First-principles data

[GGA-PBEsol] Sn2PO4Cl (Ama2, No. 40), -1.6% equibiaxial strain in (001): electron effective mass = 0.38 m₀
[CHGNet 0.3.0 (machine-learned potential)] RhPt (P4/mmm), -1.6% biaxial strain in the (110) plane: strain energy = 3.505 meV per atom, mean biaxial stress (tension positive) = -2.366 GPa
[PET-OMAD-S (machine-learned potential)] Ga2InSbAs2 (P3m1, No. 156): bulk modulus K = 51 GPa
[GGA-PBEsol] As2Se3, 2D sheet, -1.6% uniaxial strain along the shortest lattice vector: electron affinity = 3.8 eV
[LDA] zinc-blende CuCl (F-43m): volume = 18 A^3/atom; vs experiment: volume 19.90 Å³/atom (diffraction)
[PET-MAD-S 1.6 (machine-learned potential)] GaAlNSb (Pmm2, No. 25): heat of formation = -0.2 eV atom⁻¹
[PBE+D3(BJ)] Bi2Sb2SeTe5 (Cm, No. 8), +3% strain applied along the [010] axis: unit cell dimension a = 19.82 angstrom, cell length b = 4.412 angstrom, c-axis length = 7.376 angstrom, mass per unit volume = 7.167 g cm⁻³, average nearest-neighbor distance = 2.997 angstrom, distance from tellurium to the closest atom in its first coordination shell = 2.964 angstrom
[GGA-PBEsol] TaNb3N4 (P-6m2): volume = 11 A^3/atom